DFT results

Calculations on ordered Ga<sub>0.5</sub>Al<sub>0.5</sub>N (space group P4/mmm, #123) (ε_[001] = -1%, uniaxial) with HSE06@PBE yield a calculated bandgap of 2.40 eV. With GW (G₀W₀@PBE), we obtain for Ca3 N1 Sb1 (space group Pm-3m, #221) a calculated bandgap of 0.99 eV. With r2SCAN+D3(BJ), we obtain for brucite MgH<sub>2</sub>O<sub>2</sub> (space group P-3m1, #164) (at a pressure of 6 GPa) a calculated bandgap of 5.89 eV. Calculations on Ca1 O1 (+3.6% biaxial strain parallel to (001), zero out-of-plane strain) with DFT (PBEsol) yield a calculated bandgap of 3.43 eV. Measurements on unstrained Ca1 O1 (Fm-3m) find a band gap of 7.0 eV. With GW (G₀W₀@PBEsol), we obtain for PbTiO3 (space group P4mm) (+0.75% biaxial strain in the (001) plane) a calculated bandgap of 3.44 eV. With DFT (PBE), we obtain for calcite LuBO3 (space group R-3c) a calculated bandgap of 5.07 eV. With GW (G₀W₀@PBEsol), we obtain for F1 Li1 (at a pressure of 4.5 GPa) a calculated bandgap of 14.04 eV. In experiments on F1 Li1 (Fm-3m) at ambient pressure, the band gap is 13.7 eV (single crystal, optical absorption). Calculations on cubic BaCl<sub>2</sub> with GW (G₀W₀@PBE) yield a calculated bandgap of 7.85 eV. Calculations on In2 Na3 S6 Sc1 (space group C2/m, #12) with DFT (PBEsol) yield a calculated bandgap of 1.78 eV. Calculations on In1 P1 with GW (G₀W₀@LDA) yield a calculated bandgap of 1.24 eV. Measurements on it find a band gap of 1.34 eV (298 K). With r2SCAN meta-GGA, we obtain for antifluorite Li<sub>2</sub>O a calculated bandgap of 5.71 eV. Measurements on it find a band gap of 8.0 eV (single crystal). Calculations on D022 TiAl3 (space group I4/mmm) (+0.8% uniaxial strain along [001]) with DFT (PBE) yield a calculated bandgap of 0.00 eV. When unstrained TiAl3 (phase not stated) is measured, the band gap is 0 eV (metallic, no gap). Calculations on elpasolite Cs<sub>2</sub>NaScF<sub>6</sub> (space group Fm-3m, #225) with HSE06 hybrid DFT yield a calculated bandgap of 9.48 eV. With HSE06 hybrid DFT, we obtain for Ca1 Ga1 H1 Si1 (space group P3m1, #156) a calculated bandgap of 0.62 eV. Calculations on TiTaCu2 (space group Pmmm) with WC yield a calculated bandgap of 0.00 eV. Calculations on rutile-type OsO<sub>2</sub> (at a pressure of 2.5 GPa) with DFT (PBE) yield a calculated bandgap of 0.00 eV. Calculations on Ga2PSb (space group I-42d) (on the lattice of Ga2PAs) with DFT-LDA yield a calculated bandgap of 0.84 eV. Calculations on half-Heusler LiZnP (at a pressure of 6 GPa) with GW (G₀W₀@PBE) yield a calculated bandgap of 1.68 eV. When LiZnP (F-43m) at ambient pressure is measured, the band gap is 2.12 eV (95 K). Calculations on In3 N1 P2 (space group I-4m2, #119) with HSE06 hybrid DFT yield a calculated bandgap of 0.34 eV. Calculations on HfTiSi (space group R3m) with r2SCAN+D3(BJ) yield a calculated bandgap of 0.00 eV. Calculations on hexagonal close-packed Re with LDA (VWN) yield a calculated bandgap of 0.00 eV. In the lab, it shows a band gap of 0 eV (a metal, no gap). Calculations on sulvanite Cu3NbTe4 (space group P-43m) with HSE06 hybrid DFT yield a calculated bandgap of 1.51 eV. Calculations on α-Zr<sub>2</sub>N<sub>2</sub>S (ε<sub>biax</sub> = +1.5% in the (0001) plane) with DFT (PBE) yield a calculated bandgap of 0.62 eV. In the lab, Zr2N2S (P63/mmc) shows an optical gap of 2.9 eV (film, nanostructure, 99 nm, ellipsometry). With r2SCAN+D4, we obtain for MgO (space group Fm-3m) (+1.12% shear strain between [001] and [110]) a calculated bandgap of 5.78 eV. When unstrained MgO (Fm-3m) is measured, the band gap is 7.7 eV (approximate). With B3LYP, we obtain for InScN2 (space group P-4m2) a calculated bandgap of 2.73 eV. Calculations on B3 BeSe (ε_[111] = +1.5%, uniaxial) with HSE06@PBE yield a calculated bandgap of 3.41 eV. As measured, unstrained BeSe (F-43m) has a band gap of 4.2 eV. Calculations on Sc2InN3 (space group I4/mmm) with DFT (PBE) yield a calculated bandgap of 0.54 eV. With PBE0, we obtain for zinc-blende BAs a calculated bandgap of 2.58 eV. When it is measured, the band gap is 1.82 eV (zincblende). Calculations on Cu2CdGeTe4 (space group I-42m) (on the lattice of Cu2CdSnTe4) with DFT-LDA yield a calculated bandgap of 0.00 eV. Calculations on Au1 Cu2 In1 (space group P3m1, #156) with r2SCAN meta-GGA yield a calculated bandgap of 0.00 eV. Calculations on rutile GeO2 (space group P42/mnm) with HSE06 hybrid DFT yield a calculated bandgap of 3.53 eV. As measured, GeO2 (P42/mnm) has a band gap of 4.68 eV (rutile). Calculations on N2 Ta1 V1 (space group Imm2, #44) with DFT-LDA yield a calculated bandgap of 0.00 eV.